Calculations on Mg2SnSiN4 in No. 121 with PET-OMat-S (machine-learned potential) yield a volume of 12.4 Å³ per atom. Calculations on Ti2V4Pd3 in Fmm2 with DFT (r2SCAN) yield a volume of 14.6 Å³ per atom. Calculations on BaAgN in C2/c with DFT-PBEsol yield a formation energy of -0.26 eV per atom. With MACE-MPA-0 (machine-learned potential), we obtain for Ti3VPt2Si3 in No. 156 a bulk modulus of 119 GPa. Calculations on C2H6Zn in No. 14 with r2SCAN+D3(BJ) (remark: doubtful) yield a hole mass (harmonic mean over directions) of 1.746 m_e. With PBEsol+D3(BJ), we obtain for In2AlGaS4 in C2 (at 6 GPa) a calculated band gap of 0.00 eV. With PET-OMat-S (machine-learned potential), we obtain for Ba2AgIn4Al3 in No. 115 a bulk modulus of 41 GPa. Calculations on LuPt2Ge2 in No. 139 with PET-OMat-S (machine-learned potential) yield a formation energy of -0.72 eV per atom. Calculations on Ni2AuAgSn4 in P2/m with hybrid DFT (HSE06) yield a lowest optical phonon at the zone centre (negative if imaginary) of 51.77 cm⁻¹. Calculations on Cd3Hg2Zn3S8 in No. 156 (uniaxial [0001] strain of -1.5%) with DFT (r2SCAN) yield a lattice constant a of 4.038 Å, a lattice constant c of 26.29 Å, a density of 5.327 g/cm³, a mean distance to the nearest neighbour of 2.430 Å, a shortest distance from Zn to its first shell of neighbours of 2.312 Å and a longest distance from Zn to its first shell of neighbours of 2.425 Å. Calculations on La8Pd2Se2S3O in No. 12 with DFT (r2SCAN) yield a calculated band gap of 0.00 eV. Calculations on Sc3In2N5 in No. 71 ((100) in-plane biaxial strain of +1.5%) with HSEsol yield a calculated band gap of 1.95 eV. Calculations on InAl4NP4 in No. 160 with GFN1-xTB (tight binding) yield a volume of 20.8 Å³ per atom. With rev-vdW-DF2, we obtain for sulfur dioxide in No. 41 (P = 0.5 GPa) a mean electron effective mass of 2.32 electron masses. Calculations on bromine in No. 12 with r2SCAN+D3(BJ) yield a density of 3.930 g/cm³, a mean distance to the nearest neighbour of 2.318 Å, a lattice constant a of 7.061 Å, a lattice constant b of 4.057 Å, a lattice constant c of 5.256 Å and a mean distance from the Br site to its first shell of neighbours of 2.318 Å. In the lab, Br2 (solid, Cmce) shows a density of 4.05 g/cm³ (solid). Calculations on tantalum diselenide in No. 136 with DFT (LDA) yield a density of states within about 0.2 eV of the Fermi level of 0.511 states/eV per atom. With PET-OMat-S (machine-learned potential), we obtain for V12Sn2SiGe in No. 202 a volume of 14.3 Å³ per atom. Calculations on NiPd2Fe in No. 123 ((001) in-plane biaxial strain of -1%) with HSE03 yield a net magnetic moment of 1.32 μB per atom. With PBEsol+DMFT, we obtain for Fe3Ni7 in No. 12 ((001) in-plane biaxial strain of +1.5%) a largest lasting moment of a d shell in the paramagnet of 2.575 μB and a largest instantaneous moment of a d shell of 2.780 μB. Calculations on indium fluoride in No. 167 (-3% biaxial (0001) strain at constant perpendicular cell length) with DFT (r2SCAN) yield a mean distance to the nearest neighbour of 2.077 Å, a shortest distance from F to its first shell of neighbours of 2.077 Å and a longest distance from F to its first shell of neighbours of 2.077 Å. Calculations on Ta2Sb2SO in No. 2 with MACE-MPA-0 (machine-learned potential) yield a formation energy of -0.79 eV per atom. With DFT (LDA), we obtain for WTa5Ag2 in No. 115 a volume of 16.7 Å³ per atom. Calculations on Cs2RbKCd4P4 in No. 12 ((010) in-plane biaxial strain of +1%) with hybrid DFT (HSE06) yield a calculated band gap of 0.94 eV. With DFT-PBEsol, we obtain for In6Al2O in No. 225 a density of 6.306 g/cm³, a mean distance to the nearest neighbour of 2.552 Å, a lattice constant a of 9.281 Å and a mean distance from the In site to its first shell of neighbours of 2.343 Å. With DFT-PBEsol, we obtain for beta-quartz germanium dioxide a mean electron effective mass of 0.39 electron masses. With MACE-MPA-0 (machine-learned potential), we obtain for Sc2ZnCoGa4 in No. 38 a lowest optical phonon at the zone centre (negative if imaginary) of 92.15 cm⁻¹. Calculations on MnTiCl6 in R-3 with hybrid DFT (HSE06) yield a formation energy of -1.57 eV per atom. Calculations on TbMnSb2 in No. 129 with PET-OMat-S (machine-learned potential) yield a lowest optical phonon at the zone centre (negative if imaginary) of 56.22 cm⁻¹. Calculations on Ca3Ag2Ga in No. 123 with HISS yield a volume of 26.1 Å³ per atom. Calculations on NbSn4S8Se2 in No. 156 (shear strain of +4.5% between the [11-20] and [0001] directions) with hybrid DFT (HSE06) yield a density of states within about 0.4 eV of the Fermi level of 0.113 states/eV per atom. Calculations on La in Im-3m with DFT-PBEsol yield a volume of 34.8 Å³ per atom. When La (Fm-3m) is measured, the volume is 37.13 Å³/atom (diffraction). With PET-OMAD-S (machine-learned potential), we obtain for Al4BSb5 in I-4m2 a formation energy of 0.07 eV per atom.